Calculated properties

rhombohedral C3 Ga2 Ti5 [R-3m] was studied in r2SCAN, where its bulk modulus B0 equals 163 GPa.
Within r2SCAN, FeCoSi2 [P21] is found to have a bulk modulus B0 of 233 GPa.
huebnerite manganese tungstate was studied in r2SCAN+U+rVV10, where its bulk modulus B0 equals 145 GPa. In the lab, MnWO4 (P2/c) shows a bulk modulus of 131 GPa (single crystal, high-pressure single-crystal diffraction of Macavei and Schulz).
Within r2SCAN, orthorhombic Au1 Ca1 [Cmcm] is found to have a bulk modulus B0 of 53 GPa.
Within r2SCAN, GdTe2 [P4/nmm] is found to have a bulk modulus B0 of 61 GPa.
cubic Cu3 Na1 Ni4 O12 [Im-3] was studied in r2SCAN, where its bulk modulus B0 equals 213 GPa.
trigonal Al1 La1 Si2 [P-3m1] was studied in r2SCAN, where its bulk modulus B0 equals 79 GPa.
rhombohedral Mg1 Mn1 O6 Ti2 [R3] was studied in r2SCAN, where its bulk modulus B0 equals 177 GPa.
Within r2SCAN+U+rVV10, CaCu3Sn4O12 [Im-3] is found to have a bulk modulus B0 of 207 GPa.
hexagonal Al3 Ca2 Si1 [P6/mmm] was studied in r2SCAN, where its bulk modulus B0 equals 50 GPa.
tetragonal Ge1 Mo1 O4 [I4_1md] was studied in r2SCAN+U, where its bulk modulus B0 equals 247 GPa.
Within r2SCAN, orthorhombic Ca2 F1 Sb1 [Pmmn] is found to have a bulk modulus B0 of 47 GPa.
rhombohedral La1 N2 U1 [R-3m] was studied in r2SCAN, where its bulk modulus B0 equals 153 GPa.
trigonal C1 Hf1 In1 Nb1 [P-3m1] was studied in r2SCAN, where its bulk modulus B0 equals 154 GPa.
Sr3CaRhO6 [R-3c] was studied in r2SCAN, where its bulk modulus B0 equals 112 GPa.
tetragonal Be2 N2 Sr1 [I4/mcm] was studied in r2SCAN, where its bulk modulus B0 equals 113 GPa.
Rb2LiAsO4 [Cmc21] was studied in r2SCAN, where its bulk modulus B0 equals 39 GPa.
Within r2SCAN, tetragonal Al8 Fe4 Y1 [I4/mmm] is found to have a bulk modulus B0 of 118 GPa.
Within r2SCAN+U, Na2Cu5Si4O14 [P-1] is found to have a bulk modulus B0 of 65 GPa.
Within r2SCAN, monoclinic La1 Li1 O2 [P2_1/c] is found to have a bulk modulus B0 of 108 GPa.
Within r2SCAN, hexagonal Ga1 N2 Ti3 [P6_3/mmc] is found to have a bulk modulus B0 of 195 GPa.
Within r2SCAN+U+rVV10, monoclinic Cu1 Gd1 K1 O3 [C2/m] is found to have a bulk modulus B0 of 93 GPa.
orthorhombic molybdenum dioxide (MoO2) [Pnma] was studied in r2SCAN+U, where its bulk modulus B0 equals 179 GPa.
Mg3(BO3)(OH)2F [Pm] was studied in r2SCAN+rVV10, where its bulk modulus B0 equals 119 GPa.
Within r2SCAN+rVV10, monoclinic Br1 Cl1 Te1 [P2_1/c] is found to have a bulk modulus B0 of 14 GPa.
Within r2SCAN, trigonal Ag2 Ca1 Se2 [P-3m1] is found to have a bulk modulus B0 of 57 GPa.
Within r2SCAN, monoclinic Ni3 Sc1 Si2 [C2/m] is found to have a bulk modulus B0 of 168 GPa.
monoclinic Ga4 O15 Sr6 Y2 [P2/c] was studied in r2SCAN, where its bulk modulus B0 equals 96 GPa.
Within r2SCAN, tetragonal Ba1 Ge2 P2 [P4_2mc] is found to have a bulk modulus B0 of 54 GPa.
Within r2SCAN+rVV10, YBr2Cl [C2/m] is found to have a bulk modulus B0 of 12 GPa.
tetragonal Ag2 Si1 Te4 Zn1 [I-42m] was studied in r2SCAN, where its bulk modulus B0 equals 47 GPa.
trigonal Mg2 Sb2 Sr1 [P-3m1] was studied in r2SCAN+rVV10, where its bulk modulus B0 equals 43 GPa.